Computed values

A thin film exposing the (10-10) face of ZnSe (ca. 14 Å thick, outermost selenium exchanged for tellurium) was studied in DFT (PBE), where its calculated minimum direct energy gap equals 0.975 eV.

Within revPBE, a (010) slab of TiSiO4 (#65) (d_slab = 12.7 Å) is found to have a calculated minimum direct energy gap of 1.194 eV.

The (11-20) surface of ScAlN2 (R-3m) (7.6 Å film) was studied in DFT (PBEsol), where its calculated minimum direct energy gap equals 0.833 eV.

Within PW91, a (001) slab of tetragonal BaO2 (d_slab = 3.5 Å) is found to have a calculated minimum direct energy gap of 2.952 eV.

3R-MoS2 (#160) was studied in DFT (PBEsol), where its calculated minimum direct energy gap equals 1.625 eV.

In the lab, bulk WS2 (3R, R3m) shows a smallest direct gap of 2.06 eV (77 K, A exciton transition energy, exciton binding not added). A two-dimensional crystal of 3R-WS2 (thickness of 2 layers) was studied in PBEsol+D3(BJ)-ATM+SOC, where its calculated minimum direct energy gap equals 1.650 eV.

Experiment gives bulk KMgBi (P4/nmm) a band gap of 0.02 eV (single crystal, 5.2 K, scanning tunnelling spectroscopy). Within HSE06@PBE, a (100) slab of KMgBi (#129) (d_slab = 7.3 Å) is found to have a calculated minimum direct energy gap of 0.844 eV.

Experiment gives bulk GaSb (sphalerite, F-43m) a band gap of 0.7 eV. Within PBE0@PBE, a (110) slab of zinc-blende GaSb (d_slab = 17.1 Å) is found to have a calculated minimum direct energy gap of 1.937 eV.

In experiments on bulk Ta2O5 (Amm2), the band gap is 4.0 eV (powder, diffuse reflectance). A (010) slab of Ta2O5 (#65) (d_slab = 19.7 Å) was studied in HSE06@PBE, where its calculated minimum direct energy gap equals 3.788 eV.

The (100) surface of Sr2HfZrO6 (I4/m) (11.5 Å film) was studied in r2SCAN meta-GGA, where its calculated minimum direct energy gap equals 4.468 eV.

Within optB88-vdW, ordered Sc0.25Al0.75N (#8) is found to have a calculated minimum direct energy gap of 4.014 eV.

cubic SrF2 (#225) was studied in HSE06@PBE, where its calculated minimum direct energy gap equals 9.174 eV.

Within HSE06@PBE, a two-dimensional crystal of HfZr2S6 (#12) (number of layers: 1) is found to have a calculated minimum direct energy gap of 2.271 eV.

Within HSE06@PBE, a (010) slab of Ca2PbO4 (#55) (d_slab = 14.6 Å) is found to have a calculated minimum direct energy gap of 3.033 eV.

A (001) slab of orthorhombic SrZrO3 (#62) (d_slab = 8.6 Å) was studied in DFT (PBEsol), where its calculated minimum direct energy gap equals 3.586 eV.

A (010) slab of KScBr4 (#65) (d_slab = 15.9 Å) was studied in DFT (PBEsol), where its calculated minimum direct energy gap equals 2.253 eV.